Calculated properties

[HSE06 hybrid DFT] (010) BeZnTe2 surface (No. 33), 8.2 Å thick: calculated minimum direct energy gap = 3.319 eV
[HISS] Lu2O3 (No. 167): calculated minimum direct energy gap = 6.703 eV; vs measured: Lu2O3 (Ia-3): band gap 5.79 eV (optical spectra)
[HSE06 hybrid DFT] FrGaSSe (No. 2): calculated minimum direct energy gap = 3.578 eV
[HSE06 hybrid DFT] (101) Rb2PdBr4Cl2 surface (No. 139), 11.8 Å thick: calculated minimum direct energy gap = 1.966 eV
[r²SCAN+rVV10] (001) monoclinic GeO2 surface (No. 14), 4.4 Å thick: calculated minimum direct energy gap = 2.309 eV; vs measured: bulk GeO2 (rutile, P42/mnm): band gap 4.68 eV (10 K, optical absorption)
[HSE06 hybrid DFT] (11-20) Sc4C2SSe surface (No. 187), 5.2 Å thick: calculated minimum direct energy gap = 1.204 eV
[HISS] CsRb2MgBr5 (Immm): calculated minimum direct energy gap = 5.507 eV
[HSE06+D3(BJ)] InGaSSe (Pmn21), (100) surface, 7.7 Å film: calculated minimum direct energy gap = 1.959 eV
[HISS] (110) Mg3BN3 surface (No. 123), 10.9 Å thick: calculated minimum direct energy gap = 2.400 eV
[HSE06 hybrid DFT] BaMgF4 (No. 63): calculated minimum direct energy gap = 9.240 eV; vs measured: BaMgF4 (Cmc21): optical gap 9.5 eV (absorption onset from transmission and excitation spectra)
[HSE06 hybrid DFT] Mg2CdTe3 (Cc), (010) surface, 6.8 Å film: calculated minimum direct energy gap = 2.916 eV
[HISS] Bi2Te3 (No. 160), free-standing 2D crystal, 2 monolayers: calculated minimum direct energy gap = 1.174 eV, hole conductivity effective mass (directional harmonic mean) = 0.605 m_e; vs measured: bulk Bi2Te3 (R-3m): smallest direct gap 0.18 eV
[HSE12+SOC] RbAuC2 (No. 123): calculated minimum direct energy gap = 3.126 eV
[mBEEF] Sr3Si2As4 (No. 15): calculated minimum direct energy gap = 1.459 eV
[r2SCAN meta-GGA] (010) CdHg2Se3 surface (No. 9), 6.5 Å thick: calculated minimum direct energy gap = 1.158 eV
[r²SCAN+rVV10] (10-10) Pb2SnS2Se surface (No. 164), 10.9 Å thick: calculated minimum direct energy gap = 0.952 eV